Calculations on W3TeO12 (P1) with r2SCAN yield a phonon thermal conductivity κ_ph in the direction where it is highest, from the Boltzmann equation with r2SCAN at 300 K of 12.21 W/m-K.

With r2SCAN+rVV10, we obtain for Y2TeS2 (Immm) a phonon thermal conductivity κ_ph in the direction where it is highest, from the Boltzmann equation with r2SCAN at 300 K of 5.72 W/m-K.

Calculations on orthorhombic potassium plumbate (Cmc2_1) with r2SCAN yield a phonon thermal conductivity κ_ph in the direction where it is highest, from the Boltzmann equation with r2SCAN at 300 K of 2.59 W/m-K and a r2SCAN gain in phonon thermal conductivity at 300 K with all elements monoisotopic of 0.23 %.

With r2SCAN, we obtain for rhombohedral Zn3BeS4 (R3m) a phonon thermal conductivity κ_ph in the direction where it is highest, from the Boltzmann equation with r2SCAN at 300 K of 19.30 W/m-K and a r2SCAN gain in phonon thermal conductivity at 300 K with all elements monoisotopic of 7.0 %.

With r2SCAN, we obtain for tetragonal Cd4ZnS5 (I-4) (temperature: 300) a phonon thermal conductivity κ_ph in the direction where it is highest, from the Boltzmann equation with r2SCAN at 300 K of 9.29 W/m-K, a lattice contribution to the thermal conductivity at 300 K (directional average, single isotope per element, r2SCAN + BTE) of 9.01 W/m-K, a 4-phonon to total scattering rate ratio for heat-carrying modes (phonon BTE, r2SCAN, 300 K) of 22.7 %, a phonon mean-free-path at a normalised accumulated thermal conductivity of 0.5 at 300 K (Peierls–Boltzmann equation, r²SCAN) of 193.4 nm, a κ_ph,a (300 K, r2SCAN BTE) of 9.29 W/m-K and a κ_L along b at 300 K (r2SCAN, phonon BTE) of 9.29 W/m-K.

Calculations on tetragonal Al2MoO6 (P4_2/mnm) with r2SCAN yield a phonon thermal conductivity κ_ph in the direction where it is highest, from the Boltzmann equation with r2SCAN at 300 K of 12.04 W/m-K.

Calculations on ScAlCO (P63mc) with r2SCAN yield a phonon thermal conductivity κ_ph in the direction where it is highest, from the Boltzmann equation with r2SCAN at 300 K of 27.71 W/m-K and a r2SCAN gain in phonon thermal conductivity at 300 K with all elements monoisotopic of 0.1 %.

Calculations on tetragonal MgHgS2 (P-4m2) with r2SCAN yield a phonon thermal conductivity κ_ph in the direction where it is highest, from the Boltzmann equation with r2SCAN at 300 K of 3.03 W/m-K.

Calculations on CaCd2Sb2 (P-3m1) (temperature: 300) with r2SCAN yield a phonon thermal conductivity κ_ph in the direction where it is highest, from the Boltzmann equation with r2SCAN at 300 K of 2.14 W/m-K, a lattice contribution to the thermal conductivity at 300 K (directional average, single isotope per element, r2SCAN + BTE) of 1.95 W/m-K, a Γ_4ph/Γ_total of heat-carrying phonons (r2SCAN, 300 K) of 14.48 %, a phonon mean-free-path at a normalised accumulated thermal conductivity of 0.5 at 300 K (Peierls–Boltzmann equation, r²SCAN) of 35.7 nm, a κ_ph,a (300 K, r2SCAN BTE) of 2.14 W/m-K and a κ_L along b at 300 K (r2SCAN, phonon BTE) of 2.14 W/m-K. Measurements on it find a thermal conductivity of 1.06 W/(m K) (295 K, less the electrons' part, measured total less a negligible Wiedemann-Franz part).

Calculations on chalcopyrite MgSnAs2 (I-42d) with r2SCAN yield a phonon thermal conductivity κ_ph in the direction where it is highest, from the Boltzmann equation with r2SCAN at 300 K of 14.39 W/m-K.

With r2SCAN, we obtain for tetragonal Sr4CaO5 (I4/m) a phonon thermal conductivity κ_ph in the direction where it is highest, from the Boltzmann equation with r2SCAN at 300 K of 6.69 W/m-K.

Calculations on monoclinic calcium orthogermanate (P2_1/c) with r2SCAN yield a phonon thermal conductivity κ_ph in the direction where it is highest, from the Boltzmann equation with r2SCAN at 300 K of 2.47 W/m-K.

With r2SCAN+rVV10, we obtain for monoclinic magnesium tetraphosphide (P2_1/c) a phonon thermal conductivity κ_ph in the direction where it is highest, from the Boltzmann equation with r2SCAN at 300 K of 10.16 W/m-K.

With r2SCAN, we obtain for MgZrN2 (P3m1) (temperature: 300) a phonon thermal conductivity κ_ph in the direction where it is highest, from the Boltzmann equation with r2SCAN at 300 K of 23.67 W/m-K, a lattice contribution to the thermal conductivity at 300 K (directional average, single isotope per element, r2SCAN + BTE) of 22.49 W/m-K, a 4-phonon to total scattering rate ratio for heat-carrying modes (phonon BTE, r2SCAN, 300 K) of 5.7 %, a phonon mean-free-path at a normalised accumulated thermal conductivity of 0.5 at 300 K (Peierls–Boltzmann equation, r²SCAN) of 59.9 nm, a κ_ph,a (300 K, r2SCAN BTE) of 23.67 W/m-K and a κ_L along b at 300 K (r2SCAN, phonon BTE) of 23.67 W/m-K.

With r2SCAN+rVV10, we obtain for rhombohedral Mg3HgTe4 (R3m) (temperature: 300) a phonon thermal conductivity κ_ph in the direction where it is highest, from the Boltzmann equation with r2SCAN at 300 K of 2.80 W/m-K, a lattice contribution to the thermal conductivity at 300 K (directional average, single isotope per element, r2SCAN + BTE) of 2.35 W/m-K, a 4-phonon to total scattering rate ratio for heat-carrying modes (phonon BTE, r2SCAN, 300 K) of 29.4 %, a phonon mean-free-path at a normalised accumulated thermal conductivity of 0.5 at 300 K (Peierls–Boltzmann equation, r²SCAN) of 21.2 nm, a κ_ph,a (300 K, r2SCAN BTE) of 2.80 W/m-K and a κ_L along b at 300 K (r2SCAN, phonon BTE) of 2.80 W/m-K.

With r2SCAN+rVV10, we obtain for tetragonal Ag2CdSiTe4 (I-4) a phonon thermal conductivity κ_ph in the direction where it is highest, from the Boltzmann equation with r2SCAN at 300 K of 0.83 W/m-K.

Calculations on tetragonal CaHgSn2P4 (I-4) with r2SCAN+rVV10 yield a phonon thermal conductivity κ_ph in the direction where it is highest, from the Boltzmann equation with r2SCAN at 300 K of 0.92 W/m-K.

With r2SCAN+rVV10, we obtain for orthorhombic Cd4Te3Se (Pmm2) a phonon thermal conductivity κ_ph in the direction where it is highest, from the Boltzmann equation with r2SCAN at 300 K of 3.91 W/m-K.

Calculations on rhombohedral LaPaS4 (R-3m) with r2SCAN yield a phonon thermal conductivity κ_ph in the direction where it is highest, from the Boltzmann equation with r2SCAN at 300 K of 6.19 W/m-K.

Calculations on trigonal Y2HgO4 (P-3m1) (temperature: 300) with r2SCAN yield a phonon thermal conductivity κ_ph in the direction where it is highest, from the Boltzmann equation with r2SCAN at 300 K of 7.02 W/m-K, a lattice contribution to the thermal conductivity at 300 K (directional average, single isotope per element, r2SCAN + BTE) of 6.67 W/m-K, a 4-phonon to total scattering rate ratio for heat-carrying modes (phonon BTE, r2SCAN, 300 K) of 5.7 %, a phonon mean-free-path at a normalised accumulated thermal conductivity of 0.5 at 300 K (Peierls–Boltzmann equation, r²SCAN) of 47.6 nm, a κ_ph,a (300 K, r2SCAN BTE) of 7.02 W/m-K and a κ_L along b at 300 K (r2SCAN, phonon BTE) of 7.02 W/m-K.

Calculations on chalcopyrite AgAlSe2 (I-42d) with r2SCAN+rVV10 yield a phonon thermal conductivity κ_ph in the direction where it is highest, from the Boltzmann equation with r2SCAN at 300 K of 0.76 W/m-K.

Calculations on cubic hafnium(IV) nitride (Fd-3m) with r2SCAN yield a phonon thermal conductivity κ_ph in the direction where it is highest, from the Boltzmann equation with r2SCAN at 300 K of 12.19 W/m-K.

With r2SCAN+rVV10, we obtain for tetragonal AgInSnSe4 (I-4) a phonon thermal conductivity κ_ph in the direction where it is highest, from the Boltzmann equation with r2SCAN at 300 K of 2.16 W/m-K.

With r2SCAN, we obtain for orthorhombic Mg2PN3 (Cmc2_1) a phonon thermal conductivity κ_ph in the direction where it is highest, from the Boltzmann equation with r2SCAN at 300 K of 31.98 W/m-K.

Calculations on Ca2CdAs2 (Cmc21) with r2SCAN+rVV10 yield a phonon thermal conductivity κ_ph in the direction where it is highest, from the Boltzmann equation with r2SCAN at 300 K of 2.65 W/m-K.

Calculations on tetragonal Al4GeSb2Te (I-42m) with r2SCAN+rVV10 yield a phonon thermal conductivity κ_ph in the direction where it is highest, from the Boltzmann equation with r2SCAN at 300 K of 28.82 W/m-K.

With r2SCAN, we obtain for ilmenite sodium bismuthate a phonon thermal conductivity κ_ph in the direction where it is highest, from the Boltzmann equation with r2SCAN at 300 K of 6.53 W/m-K.

Calculations on CdAl4Sb4S (Cm) (temperature: 300) with r2SCAN yield a phonon thermal conductivity κ_ph in the direction where it is highest, from the Boltzmann equation with r2SCAN at 300 K of 9.85 W/m-K, a lattice contribution to the thermal conductivity at 300 K (directional average, single isotope per element, r2SCAN + BTE) of 7.82 W/m-K, a 4-phonon to total scattering rate ratio for heat-carrying modes (phonon BTE, r2SCAN, 300 K) of 18.1 %, a phonon mean-free-path at a normalised accumulated thermal conductivity of 0.5 at 300 K (Peierls–Boltzmann equation, r²SCAN) of 178.2 nm, a κ_ph,a (300 K, r2SCAN BTE) of 6.93 W/m-K and a κ_L along b at 300 K (r2SCAN, phonon BTE) of 9.85 W/m-K.

Calculations on rhombohedral K4BeAs2 (R-3m) with r2SCAN+rVV10 yield a phonon thermal conductivity κ_ph in the direction where it is highest, from the Boltzmann equation with r2SCAN at 300 K of 1.48 W/m-K.

Calculations on rhombohedral CaBi2Te4 (R-3m) with r2SCAN+rVV10 yield a phonon thermal conductivity κ_ph in the direction where it is highest, from the Boltzmann equation with r2SCAN at 300 K of 2.77 W/m-K.

With r2SCAN, we obtain for monoclinic CuPt2S4 (P2/m) a phonon thermal conductivity κ_ph in the direction where it is highest, from the Boltzmann equation with r2SCAN at 300 K of 11.73 W/m-K.

With r2SCAN, we obtain for monoclinic thorium titanate (C2/m) a phonon thermal conductivity κ_ph in the direction where it is highest, from the Boltzmann equation with r2SCAN at 300 K of 4.80 W/m-K.